Q: What does SevenNet-l3i5 (machine-learned potential) give for monoclinic ordered Ge0.5Si0.5OS in C2?
A: The bulk modulus is 30 GPa.

Task: estimate the PBEsol+D3(BJ) result for monoclinic GaAlS3 in C2/m (remark: doubtful: it includes the strain energy of another functional's geometry).
Answer: energy of formation -0.99 eV per atom

Q: What does LDA give for trigonal PbZnSSe in P3m1?
A: The computed smallest direct gap is 0.305 eV.

Task: estimate the MACE-MPA-0 (machine-learned potential) result for trigonal Ge2Au2Te5 in P-3m1 (remark: doubtful: it includes the strain energy of another functional's geometry).
Answer: energy of formation -0.08 eV per atom

Task: estimate the GGA-PBEsol result for tetragonal PrBi2O4I in P4/mmm.
Answer: energy of formation -1.95 eV per atom

Task: estimate the MACE-MPA-0 (machine-learned potential) result for SnGeTe2 in Cm (+2.4% shear strain between [001] and [010]).
Answer: energy relative to the unstrained cell 1.146 meV/atom and shear stress 0.493 GPa

Q: What does GGA-PBEsol give for tetragonal ScAg4 in I4/m (at 2 GPa)?
A: The volume is 16.9 Å³ per atom.
When ScAg4 (I4/m) at ambient pressure is measured, the volume is 17.58 Å³/atom (diffraction).

Task: estimate the GGA-PBE result for hexagonal MoCrB4 in P6/mmm (+0.75% uniaxial strain along [1-100]).
Answer: mean transverse strain -0.185 %

Task: estimate the LDA result for AlB2N3 in C2/m (remark: doubtful: it includes the strain energy of another functional's geometry).
Answer: energy of formation -1.37 eV per atom

Task: estimate the PBE+D3(BJ)-ATM result for rutile GeO2 in P42/mnm (+1% biaxial strain in the (001) plane, other dimensions held) (remark: without LO-TO splitting).
Answer: top optical phonon 781 cm⁻¹
Measurements on unstrained GeO2 (rutile-type, P42/mnm) find a highest zone-centre phonon of 873 cm⁻¹ (300 K, micro-Raman spectroscopy).

Q: What does GGA-PBE give for ScGaAlN3 in Imm2?
A: The volume is 10.0 Å³ per atom.

Q: What does r²SCAN give for orthorhombic Fe9Ni3O16 in Pmm2?
A: The net moment is 0.08 μB per atom.